Calculated properties

We ran LDA+U on the (110) facet of magnesium metavanadate (MgV2O6) (space group C2/m, no. 12) (6.5 Å thick film) and found that its valence band maximum below the vacuum level is 7.59 eV. When the HgSe3Te2Zn4(11-20) surface (space group R3m, no. 160) (6.2 Å thick film) is calculated with r²SCAN, the valence band maximum below the vacuum level is 5.61 eV. We ran GGA-PBE on the α-PbO2-type titanium(IV) oxide(001) surface (4.9 Å thick film) and found that its valence band maximum below the vacuum level is 6.99 eV. Measurements on TiO2 (P42/mnm) find an ionisation energy of 7.57 eV (single crystal, (001) face, UPS work function plus XPS valence-band edge). When a (010)-cut slab of AlIn2N4Sc (roughly 8 angstroms thick, using the ordered phase's crystallographic axes, outermost nitrogen atoms replaced by antimony) is calculated with PBE+rVV10L, the valence band maximum below the vacuum level is 5.33 eV.